| formula | symmetry | case | method | remark | result | observed |
|---|---|---|---|---|---|---|
| Fr2MnCl4 | I4/mmm | - | r2SCAN | - | maximum site-projected spin moment 4.534 μB | - |
| ordered Cd0.8Zn0.2S | R3m | - | r2SCAN+D4+SOC | - | direction-averaged hole mass m_h (harmonic mean) 0.444 m_0 | - |
| Pt8Sn | I4/mmm | - | PBEsol | without LO-TO splitting | highest-frequency Γ mode without LO–TO splitting 179 1/cm | - |
| ordered InP0.375Sb0.625 | Cm | Si_In (site 5 of 8), 1 out of 24 | HSE06 | - | calculated E_gap (HOMO-LUMO) 0.000 eV | - |
| ScPt3Al2 | P63/mmc | neutral Sc_Al, 48 atoms/cell | r2SCAN | - | near-Fermi-level density of states (DOS, window half-width ≈ 0.4 eV) 0.268 states/eV per atom | - |
| Ti2TaRuAl4 | Pmm2 | Sc_Ta, 1 out of 4 | PBEsol | - | near-Fermi-level density of states (DOS, window half-width ≈ 0.4 eV) 0.700 states/eV per atom | - |
| VRu3Ge2 | P4/mmm | (101) surface, 5.7 Å film | r2SCAN | - | calculated E_g 0.00 eV | - |
| RbHg2F5 | Immm | neutral V_Rb, 32 atoms/cell | r2SCAN | - | calculated largest energy gap near the Fermi level 1.924 eV; calculated E_gap (HOMO-LUMO) 0.000 eV | - |
| SrAg2Al2 | P4/nmm | - | PBEsol | - | near-Fermi-level density of states (DOS, window half-width ≈ 0.4 eV) 0.529 states/eV per atom | - |
| Sr4Zn | I4/m | (1 0 1) slab, thickness t = 14.9 Å | vdW-DF-cx | - | near-Fermi-level density of states (DOS, window half-width ≈ 0.2 eV) 1.095 states/eV per atom | - |
| cubic CdS | F-43m | Sc_Cd, 1 out of 16 | r2SCAN | doubtful | ΔE_sub -1.70 eV | - |
| LaSeF | P63/mmc | (11-20) slab, thickness t = 6.3 Å | HSE06 | - | calculated smallest direct gap 2.821 eV | bulk LaSeF (P63/mmc): band gap = 2.81 eV (powder, diffuse reflectance) |
| TaW2Mo3C3 | Cm | neutral V_C (next to 4 Mo, 1 Ta and 1 W), supercell size: 27 atoms, reference: pure elements | r2SCAN | doubtful: it includes the strain energy of another functional's geometry | E_form 0.91 eV | - |
| ordered Ba0.5Sr0.5Fe2Se4 | P4/m | - | PBEsol | not the ground state | near-Fermi-level density of states (DOS, window half-width ≈ 0.4 eV) 0.768 states/eV per atom; spin polarization near the Fermi level -8.82 %; maximum site-projected spin moment 0.395 μB | - |
| CsHg2InSe4 | I222 | (010) surface, 12.6 Å film | SOGGA | doubtful: it includes the strain energy of another functional's geometry | surface energy 0.11 J/m^2 | - |
| KNaLaNbO5 | P4/nmm | (1 0 0) slab, thickness t = 8.6 Å | r2SCAN+rVV10 | - | surface energy 1.07 J/m^2 | - |